Simulation summary

Task: estimate the r²SCAN result for Mg2AuIn [P4/mmm].
Answer: D(E) averaged from about 0.4 eV below to about 0.4 eV above E_F 0.329 states/eV per atom

Task: estimate the DFT-LDA result for Ca2RhZn3 [P63/mmc].
Answer: D(E) averaged from about 0.4 eV below to about 0.4 eV above E_F 0.509 states/eV per atom

Q: What does LAK give for Fe on the Ta site (3-fold site) in Ta4AlC3 [P6_3/mmc] (12.5% Fe)?
A: The D(E) averaged from about 0.4 eV below to about 0.4 eV above E_F is 0.253 states/eV per atom.

Task: estimate the SCAN+rVV10 result for Ti3Au4 [I4/mmm].
Answer: D(E) averaged from about 0.4 eV below to about 0.4 eV above E_F 0.563 states/eV per atom, spin polarisation in the vicinity of the Fermi level 9.80 % and maximum local spin moment 0.173 Bohr magnetons

Q: What does r²SCAN give for CaNiIn4 [Cmcm]?
A: The D(E) averaged from about 0.4 eV below to about 0.4 eV above E_F is 0.369 states/eV per atom.

Task: estimate the HSE result for Sr on the K site in K2LiNiF6 [Fm-3m] (1 in 6).
Answer: D(E) averaged from about 0.4 eV below to about 0.4 eV above E_F 0.000 states/eV per atom, cell spin magnetic moment 4 Bohr magnetons and maximum local spin moment 1.790 Bohr magnetons

Q: What does HSE give for Zr on the Ta site in TaAu5 [Amm2] (1 in 6)?
A: The D(E) averaged from about 0.4 eV below to about 0.4 eV above E_F is 0.398 states/eV per atom.

Task: estimate the HSE result for Lu substituting for Yb in Yb4As3 [I-43d] (1 in 16).
Answer: D(E) averaged from about 0.4 eV below to about 0.4 eV above E_F 0.447 states/eV per atom

Q: What does BEEF-vdW give for neutral antisite Nb on the Ga sublattice in NbZn2Ga [P4/mmm] (32-atom cell)?
A: The D(E) averaged from about 0.4 eV below to about 0.4 eV above E_F is 0.313 states/eV per atom.

Task: estimate the vdW-DF2 result for Sb on the Sn site (8-fold site) in Ni6Cu4Sn3Bi [Cm] (1 in 9) (remark: doubtful: the cells may differ in a second way, such as a distortion that only some of them made, so their differences needn't come from the stated change).
Answer: D(E) averaged from about 0.4 eV below to about 0.4 eV above E_F 0.552 states/eV per atom

Q: What does GGA-PBEsol give for a neutral Ba vacancy in BaAgIn6 [P4/mmm] (32-atom cell)?
A: The D(E) averaged from about 0.4 eV below to about 0.4 eV above E_F is 0.352 states/eV per atom.

Task: estimate the DFT-LDA result for Ni2Zn3Ge [Fd-3m].
Answer: D(E) averaged from about 0.4 eV below to about 0.4 eV above E_F 0.333 states/eV per atom

Task: estimate the MS-PBEl result for N on the C site (site 2 of 4) in Ta2TiC3 [Pmmm] (16.7% N).
Answer: D(E) averaged from about 0.4 eV below to about 0.4 eV above E_F 0.320 states/eV per atom

Q: What does r²SCAN give for epsilon-Fe3Ge?
A: The D(E) averaged from about 0.4 eV below to about 0.4 eV above E_F is 0.572 states/eV per atom, the spin polarisation in the vicinity of the Fermi level is -26.59 % and the maximum local spin moment is 2.680 Bohr magnetons.
Experiment gives it an ordered moment of 2 μB (hexagonal kagome, Mn3Sn type, for Fe).

Task: estimate the GGA-PBEsol result for Ba2LaZrO6 [C2/m].
Answer: D(E) averaged from about 0.4 eV below to about 0.4 eV above E_F 0.846 states/eV per atom

Q: What does GGA-PBEsol give for neutral antisite In on the Rh sublattice (site 1 of 3) in Ca2Rh4InGa3 [P-4m2] (30-atom cell)?
A: The D(E) averaged from about 0.4 eV below to about 0.4 eV above E_F is 0.449 states/eV per atom.

Q: What does rev-vdW-DF2 give for a neutral Zn vacancy (site 2 of 2) in Rh4CuZn3 [I4/mmm] (32-atom cell)?
A: The D(E) averaged from about 0.4 eV below to about 0.4 eV above E_F is 1.200 states/eV per atom.

Q: What does GGA-PBEsol give for Pd2Cu13 [P-1]?
A: The D(E) averaged from about 0.4 eV below to about 0.4 eV above E_F is 0.319 states/eV per atom.

Q: What does HSE give for InGaSb2 [C222]?
A: The D(E) averaged from about 0.4 eV below to about 0.4 eV above E_F is 0.365 states/eV per atom.

Q: What does r²SCAN give for neutral interstitial B in UCu4Al8 [I4/mmm] (26-atom cell)?
A: The D(E) averaged from about 0.4 eV below to about 0.4 eV above E_F is 0.412 states/eV per atom, the spin polarisation in the vicinity of the Fermi level is 23.87 %, the cell spin magnetic moment is 5.093 Bohr magnetons and the maximum local spin moment is 1.930 Bohr magnetons.

Task: estimate the SCAN+rVV10 result for Pb on the Mg site in Mg3Pt3Al2 [P6_3/mcm] (1 in 12).
Answer: D(E) averaged from about 0.4 eV below to about 0.4 eV above E_F 0.314 states/eV per atom

Q: What does rVV10 give for Sb on the Pt site (next to 5 Se and 1 Te) in Pt2Se3Te [C2/m] (1 in 12)?
A: The D(E) averaged from about 0.4 eV below to about 0.4 eV above E_F is 0.338 states/eV per atom.

Task: estimate the HSE result for Cl on the S site in Y2SiS [I4_1/amd] (6.25% Cl).
Answer: D(E) averaged from about 0.4 eV below to about 0.4 eV above E_F 0.126 states/eV per atom

Q: What does TM give for Mg8In3 [C2/m]?
A: The D(E) averaged from about 0.4 eV below to about 0.4 eV above E_F is 0.412 states/eV per atom.